{"formula": "TaGaP (tantalum gallium phosphide)", "sg": "P-62m, hexagonal", "case": "ε_[0001] = +0.5%, uniaxial", "xc": "DFT (PBE)", "average volume per atom [Å³ per atom]": 16.0}
{"formula": "Li2TaNbO6", "sg": "R3", "xc": "SevenNet-l3i5 (machine-learned potential)", "average volume per atom [Å³ per atom]": 11.0}
{"formula": "MoNbCo6 intermetallic", "sg": "P4/mmm, tetragonal", "xc": "DFT (PBEsol)", "average volume per atom [Å³ per atom]": 11.3}
{"formula": "AgLuS2", "sg": "R-3m", "xc": "revTPSS", "average volume per atom [Å³ per atom]": 19.0}
{"formula": "face-centered cubic platinum", "experiment": "volume = 15.08 Å³/atom (diffraction)", "xc": "DFT-LDA", "average volume per atom [Å³ per atom]": 14.7}
{"formula": "Cd5S2Se2Te", "sg": "Imm2, orthorhombic", "xc": "DFT-LDA", "average volume per atom [Å³ per atom]": 27.3}
{"formula": "CoAl (cobalt aluminide)", "sg": "Cm, monoclinic", "xc": "DFT-LDA", "remark": "doubtful", "average volume per atom [Å³ per atom]": 11.4}
{"formula": "body-centered cubic molybdenum", "experiment": "volume = 15.58 Å³/atom (diffraction)", "xc": "r2SCAN meta-GGA", "average volume per atom [Å³ per atom]": 15.7}
{"formula": "WSe3 (tungsten triselenide)", "sg": "P-421m, tetragonal", "xc": "revPBE", "average volume per atom [Å³ per atom]": 44.2}
{"formula": "Na3AsS4 (sodium thioarsenate)", "sg": "P-421c, tetragonal", "case": "biaxially strained by +2.4% in the (100) plane", "xc": "DFT (PBE)", "average volume per atom [Å³ per atom]": 23.5}
{"formula": "Ge3C", "sg": "P-4m2, tetragonal", "xc": "DFT (PBEsol)", "average volume per atom [Å³ per atom]": 16.8}
{"formula": "PdSe (palladium(II) selenide)", "sg": "F-43m, cubic", "experiment": "PdSe (P42/mbc): volume = 19.50 Å³/atom (153 K, diffraction)", "xc": "r2SCAN meta-GGA", "average volume per atom [Å³ per atom]": 22.5}
{"formula": "KLaTi2O6 (potassium lanthanum titanium oxide)", "sg": "Fm-3m, cubic", "xc": "DFT (PBEsol)", "average volume per atom [Å³ per atom]": 11.7}
{"formula": "SrPbNb2O6", "sg": "P4/mmm", "case": "+3% biaxial strain in the (001) plane", "xc": "SevenNet-l3i5 (machine-learned potential)", "average volume per atom [Å³ per atom]": 14.4}
{"formula": "Ag2Nb2O3Se3", "sg": "R3", "xc": "DFT (PBE)", "average volume per atom [Å³ per atom]": 18.3}
{"formula": "cubic Sr2ZnMoO6", "case": "P = 5 GPa", "experiment": "Sr2ZnMoO6 (I4/m) at ambient pressure: volume = 12.46 Å³/atom (diffraction)", "xc": "PET-MAD-S 1.6 (machine-learned potential)", "average volume per atom [Å³ per atom]": 12.1}
{"formula": "Sn2SSe", "sg": "P4/mmm", "case": "-1.6% uniaxial strain along [100]", "xc": "r2SCAN meta-GGA", "average volume per atom [Å³ per atom]": 25.8}
{"formula": "Pb2HfTiO6 (lead hafnium titanium oxide)", "sg": "P4mm, tetragonal", "case": "biaxially strained by -2% in the (001) plane", "xc": "DFT (PBEsol)", "average volume per atom [Å³ per atom]": 13.2}
{"formula": "Ba2LaNbO6 (barium lanthanum niobium oxide)", "sg": "Fm-3m, cubic", "experiment": "Ba2LaNbO6 (C2/m): volume = 15.61 Å³/atom (300 K, diffraction)", "xc": "r2SCAN meta-GGA", "average volume per atom [Å³ per atom]": 16.5}
{"formula": "willemite-II Si3N4", "sg": "I-43d", "case": "-0.75% uniaxial strain along [111]", "experiment": "unstrained Si3N4 (P63/m): volume = 10.39 Å³/atom (200 K, diffraction)", "xc": "GFN1-xTB (tight binding)", "average volume per atom [Å³ per atom]": 10.4}
{"formula": "Ru3Pt intermetallic", "sg": "P-6m2, hexagonal", "case": "biaxially strained by -0.5% in the (0001) plane", "xc": "PET-MAD-S 1.6 (machine-learned potential)", "average volume per atom [Å³ per atom]": 13.9}
{"formula": "Ta5NbN6 (tantalum niobium nitride)", "sg": "Imm2, orthorhombic", "case": "biaxially strained by -0.8% in the (001) plane", "xc": "PET-OMat-S (machine-learned potential)", "average volume per atom [Å³ per atom]": 11.5}
{"formula": "ThSbSe", "sg": "P4/nmm", "xc": "DFT (PBEsol)", "average volume per atom [Å³ per atom]": 25.8}
{"formula": "Rb2CaH2Cl2", "sg": "P4/mmm, tetragonal", "xc": "r2SCAN+D3(BJ)", "average volume per atom [Å³ per atom]": 28.2}